First-principles data

Q: What does PBE+D3(BJ) give for ordered PtS₀.₂SeTe₀.₈ (space group P3m1, #156) (-3% biaxial strain in the (0001) plane, other dimensions held)?
A: The calculated bandgap energy is 0.0 eV.

Task: estimate the r²SCAN result for Sn₃ZnO₄ (space group P4mm, #99).
Answer: calculated bandgap energy 1.2 eV

Task: estimate the HSE06@PBE result for HfZr3O8 (space group Pm) (+2.4% biaxial strain in the (001) plane).
Answer: calculated bandgap energy 6.2 eV

Q: What does HSE06 give for NbLuO₄ (space group Cmmm, #65)?
A: The calculated bandgap energy is 3.7 eV.

Q: What does PBE give for ordered Ga₀.₅In₀.₅N (space group R3̄m, #166)?
A: The calculated bandgap energy is 0.4 eV.
As measured, Ga0.5In0.5N (alloy, wurtzite, P63mc) has a band gap of 1.75 eV (film, 295 K, optical absorption).

Task: estimate the revTPSS result for CuYAs₂ (space group P4/nmm, #129).
Answer: calculated bandgap energy 0.0 eV

Task: estimate the optB88-vdW result for post-perovskite IrCaO₃ (at 8 GPa).
Answer: calculated bandgap energy 0.0 eV
In the lab, IrCaO3 (post-perovskite, Cmcm) at ambient pressure shows a band gap of 0.34 eV (resistivity).

Task: estimate the HSE06@PBE result for AgLi₅Cl₆ (space group P3̄m1, #164) (-3% uniaxial strain along [1-100]).
Answer: calculated bandgap energy 5.0 eV

Task: estimate the PBEsol result for Te₂MoO₉ (space group Cmmm, #65).
Answer: calculated bandgap energy 0.2 eV

Q: What does vdW-DF-C09 give for Al₉Ta₂Ti (space group Fmmm, #69) (+0.5% biaxial strain in the (001) plane)?
A: The calculated bandgap energy is 0.0 eV.

Task: estimate the r²SCAN result for MAX-phase V₂CGe.
Answer: calculated bandgap energy 0.0 eV
When it is measured, the band gap is 0 eV (MAX phase, a metal, no gap).

Task: estimate the LDA (VWN) result for WZr₄C₅ (space group R3̄m, #166).
Answer: calculated bandgap energy 0.0 eV

Q: What does HSE06@PBE give for pyrite-type PtP2 (space group Pa-3)?
A: The calculated bandgap energy is 1.7 eV.

Q: What does LDA (VWN) give for WSSe (space group P-3m1) (+3% biaxial strain in the (0001) plane)?
A: The calculated bandgap energy is 0.6 eV.
When WSSe (P3m1) is measured, the optical gap is 1.89 eV (film, 1 layer, 4 K, reflectance contrast and photoluminescence).

Q: What does r²SCAN give for PtZnGa2 (space group P-3m1)?
A: The calculated bandgap energy is 0.0 eV.

Q: What does PW91 give for a two-dimensional (2D) nanosheet of GeSe (+2% biaxial strain in its plane)?
A: The calculated bandgap energy is 1.4 eV.